Computed values

Calculations on GeSi7C8 (P3m1) (-2.25% uniaxial strain along [0001], other dimensions held) with GFN1-xTB (tight binding) yield a conduction-band effective mass of 0.54 m₀. Calculations on Al2NI (P-6m2) with SCAN (remark: doubtful: it includes the strain energy of another functional's geometry) yield an E_form of -0.32 eV/atom. With revPBE+SOC, we obtain for Hf2N (P42/mnm, tetragonal) a density of electronic states g(E) within roughly 0.2 eV on either side of the Fermi level of 0.423 states/eV per atom. With r²SCAN, we obtain for Al4Ga3YN8 (Cm, monoclinic) a calculated density of 4.612 g/cm^3, a mean NN distance of 1.918 Å, a cell parameter a of 21.45 Å, a b of 3.212 Å, a cell length c of 5.609 Å and a β (conventional cell) of 105.1 degrees. With GGA-PBE, we obtain for NbTaNa2O6 (R-3, rhombohedral) (-3% uniaxial strain along [0001], other dimensions held) (remark: doubtful) a conduction-band effective mass of 0.52 m₀. With SevenNet-l3i5 (machine-learned potential), we obtain for ordered GaP0.2As0.8 (R3m, rhombohedral) an average volume per atom of 23.1 Å3/atom. Calculations on Hf2NbN3 (P-3m1) (+4.5% uniaxial strain along [0001], other dimensions held) with r2SCAN+rVV10 yield a density of electronic states g(E) within roughly 0.2 eV on either side of the Fermi level of 0.327 states/eV per atom. Calculations on PbSi3C4 (Cm, monoclinic) (on the lattice of SnSi3C4) with GFN1-xTB (tight binding) yield a conduction-band effective mass of 0.50 m₀. Calculations on Zn2SrCO (P3m1, trigonal) with GGA-PBEsol yield an average volume per atom of 14.3 Å3/atom. With GGA-PBEsol, we obtain for Na2Li3F5 (I4/mmm) (+3% biaxial strain in the (001) plane, other dimensions held) a mean NN distance of 1.998 Å, a minimum first-shell distance around Na of 2.214 Å and a longest Na bond length in the first coordination shell of 2.409 Å. Calculations on orthorhombic perovskite TiBaO3 (+2% biaxial strain in the (010) plane) with GGA-PBEsol yield an E_strained − E_unstrained of 9.285 meV per atom and an average in-plane stress (σxx + σyy)/2 (tensile > 0) of 5.786 GPa. Calculations on ordered Si0.5Sn0.5 (P-3m1, trigonal) with revTPSS yield a calculated bandgap energy of 0.00 eV. With SevenNet-l3i5 (machine-learned potential), we obtain for Bi2TiAlO6 (P4/mmm) an arithmetic mean of the Voigt and Reuss shear moduli of 61.49 GPa, a modulus of elasticity (Hill average) of 165.8 GPa, an elastic modulus C11 of 278.2 GPa, an elastic modulus C12 of 134.3 GPa, an elastic modulus C13 of 135.2 GPa and an elastic modulus C33 of 272.2 GPa. Calculations on Zn2MgO3 (P3m1, trigonal) (-1.2% biaxial strain in the (0001) plane) with GGA-PBEsol yield a conduction-band effective mass of 0.22 m₀. With PET-MAD-S 1.6 (machine-learned potential), we obtain for Ag3Cu3Bi2 (Pmm2) (+1.5% biaxial strain in the (001) plane) an E_strained − E_unstrained of 1.503 meV per atom and an average in-plane stress (σxx + σyy)/2 (tensile > 0) of 0.767 GPa. With SevenNet-0 (machine-learned potential), we obtain for InAlAsBi (Pm, monoclinic) (on the lattice of InAlAsSb) a softest optical mode frequency at q = 0 (negative if unstable) of 32.93 cm-1. With LDA, we obtain for B3AlN2Sb2 (P3m1, trigonal) a density of electronic states g(E) within roughly 0.2 eV on either side of the Fermi level of 0.197 states/eV per atom. With PBEsol+D3(BJ), we obtain for AlGa2In2As5 (C2, monoclinic) (remark: doubtful: it includes the strain energy of another functional's geometry) a total energy with respect to the Imm2 configuration with 40% unlike-atom pairs of -1.311 meV per atom. Calculations on tetragonal PdO (P42/mmc) with AM05 yield an average volume per atom of 12.5 Å3/atom. In experiments on it, the volume is 12.23 Å³/atom (diffraction). With WC, we obtain for NiPdGe2 (Pmc21, orthorhombic) a density of electronic states g(E) within roughly 0.2 eV on either side of the Fermi level of 0.312 states/eV per atom. With GGA-PBE, we obtain for WNi2Sb (Fm-3m, cubic) an average volume per atom of 14.5 Å3/atom. With GGA-PBEsol, we obtain for β-NaS (remark: doubtful) a static dielectric constant of 7.8. Calculations on Co2FeMn (P4mm, tetragonal) (+0.5% uniaxial strain along [100]) with PET-OMat-S (machine-learned potential) yield an E_strained − E_unstrained of -1.551 meV per atom and a tension-positive uniaxial stress of -2.198 GPa. Calculations on InNi2Sb (P21, monoclinic) (at 9 GPa) with LDA yield a calculated bandgap energy of 0.00 eV. Calculations on Pd (Fm-3m) with optB86b-vdW yield an elastic modulus C44 of 70.94 GPa. Experimentally, Pd (Fm-3m) has a C44 of 72 GPa (cubic, single crystal, 298 K, adiabatic). Calculations on ordered In0.5Al0.5Sb (Cm, monoclinic) with GGA-PBE yield an E_form of 0.04 eV/atom. Calculations on rhombohedral AlLaO3 (+2.25% uniaxial strain along [11-20]) with r²SCAN (remark: without LO-TO splitting) yield a maximum zone-center phonon frequency (no LO-TO splitting) of 752 cm-1. Calculations on NbTaCN (P-6m2, hexagonal) (-2% biaxial strain in the (0001) plane) with GGA-PBEsol yield an average volume per atom of 10.6 Å3/atom. With PBE+D3(BJ), we obtain for SnPbBa2Cl8 (P4mm, tetragonal) a calculated density of 4.293 g/cm^3, a mean NN distance of 2.848 Å, a cell parameter a of 5.419 Å, a cell length c of 11.65 Å and an average distance from the Cl site to the atoms in its nearest-neighbour shell of 2.943 Å. With PBEsol+U, we obtain for Ru2PbSrO6 (Fm-3m, cubic) a calculated bandgap energy of 0.00 eV. With revTPSS, we obtain for CP2 (Pa-3) an average volume per atom of 11.7 Å3/atom. Calculations on PbSnSSe (P4/mmm) (+1% uniaxial strain along [110]) with GGA-PBE yield an E_strained − E_unstrained of 0.962 meV per atom and a tension-positive uniaxial stress of 1.130 GPa.